DFT results

Sc₂InGaO₆ [#146], R3 order with 12% unlike pairs | PBE | V/N: 11.8 Å3/atom
Pb₂ZrTiO₆ [#99] | PBEsol | V/N: 13.5 Å3/atom
CuInSn₂ [#164] | WC | V/N: 23.5 Å3/atom
PbBi [P-6m2] | PBE+D3 | V/N: 31.5 Å3/atom
Sn₃SeTe₂ [#164] | PBEsol | V/N: 29.4 Å3/atom
In₃GaSb₂P₂ [#35], at 3 GPa | PBEsol | V/N: 26.9 Å3/atom
CuMnSb [#119], +2% biaxial strain in the (001) plane | PBE | V/N: 19.2 Å3/atom
WMoS₂Se₂ [#187], +3% biaxial strain in the (0001) plane | rev-vdW-DF2 | V/N: 20.4 Å3/atom
Ir [#227] | MEAM (force field) | V/N: 15.0 Å3/atom; vs measured: Ir (Fm-3m): volume = 14.15 Å³/atom (diffraction)
Na2BaV2O7 [Cmcm] | PBE+U | V/N: 12.4 Å3/atom
Ca5CdO6 [Cm] | PBEsol | V/N: 15.9 Å3/atom
SiC [#156], +3% biaxial strain in the (10-10) plane | PBE | V/N: 11.1 Å3/atom; vs measured: unstrained SiC (R3m): volume = 10.35 Å³/atom (diffraction)
WO3 [P4/nmm], -1% biaxial strain in the (100) plane | r2SCAN | V/N: 13.8 Å3/atom; vs measured: unstrained WO3 (P4/nmm): volume = 13.83 Å³/atom (diffraction)
MgCd₂Sn₃O₆ [#99] | rev-vdW-DF2 | V/N: 17.8 Å3/atom
α-PbO2-type TiO₂, -0.8% uniaxial strain along [001] | GFN1-xTB (tight binding) | V/N: 9.1 Å3/atom; vs measured: unstrained TiO2 (P42/mnm): volume = 10.39 Å³/atom (300 K, diffraction)
InAlO₃ [#194], at 6 GPa | PET-OMat-S (machine-learned potential) | V/N: 10.9 Å3/atom